First-principles data

Formula & Space group & System & Method & Result & experiment \\
\hline
TaFePt$_{2}$ & I4/mmm & spins parallel & TM & cell volume per atom 15 A^3/atom & - \\
ZrGe & Pnma & -2.25% biaxial strain in the (001) plane & r2SCAN & maximum first-shell bond length around germanium 3.016 Å; out-of-plane strain ε$_{⊥}$ for the (001) orientation 1.294 % & - \\
KHgF$_{3}$ & Pm-3m & - & GW (G0W0 from PBE) & calculated band-gap energy 2.5 eV & - \\
anticotunnite lithium oxide & - & - & PBEsol & cell volume per atom 8 A^3/atom & Li2O (Fm-3m): volume 8.18 Å³/atom (diffraction) \\